Computed values

| crystal | space group | measured | functional | V/N [Å^3/atom] |
|---|---|---|---|---|
| Cd3HgSe4 | P-43m | - | Stillinger-Weber (force field) | 27.8 |
| rubidium germanium trichloride | P2_1/m, monoclinic | volume 30.86 Å³/atom (diffraction) | PET-OMat-S (machine-learned potential) | 34.3 |
| GeCSi6 | Cm | - | PET-MAD-S 1.6 (machine-learned potential) | 17.8 |
| ZnCd3Se4 | P-43m, cubic | - | Stillinger-Weber (force field) | 26.4 |
| PtNiGeSi | P2_1/m, monoclinic | - | MACE-MPA-0 (machine-learned potential) | 14.6 |
| Sc3Al2N5 | Immm, orthorhombic | - | PET-OMat-S+D3(BJ) (machine-learned potential) | 10.1 |
| Sc4AlInN6 | C2/m, monoclinic | - | PET-OMat-S (machine-learned potential) | 11.3 |
| cubic boron monoarsenide | F-43m, cubic | volume 13.63 Å³/atom (diffraction) | DFT-LDA | 13.2 |
| Ge4Te3Se | R3m, rhombohedral | - | PET-OMAD-S (machine-learned potential) | 25.5 |
| NiClI | R3m | - | PET-OMat-S+D3(BJ) (machine-learned potential) | 23.2 |
| In9Al2GaN12 | P31m | - | PET-OMat-S (machine-learned potential) | 14.8 |
| SrH4O3 | Pmc21 | - | MACE-MPA-0+D3(BJ) (machine-learned potential) | 9.5 |
| CoNiGeSi | Pmc2_1, orthorhombic | - | SevenNet-0 (machine-learned potential) | 12.7 |
| NaPd2O3 | R-3m, rhombohedral | - | MACE-MPA-0 (machine-learned potential) | 15.2 |
| InGaS2 | R3m, rhombohedral | - | PET-OMAD-S+D3(BJ) (machine-learned potential) | 22.2 |
| CaBiS2F | P4/nmm | - | PET-OMAD-S+D3(BJ) (machine-learned potential) | 20.2 |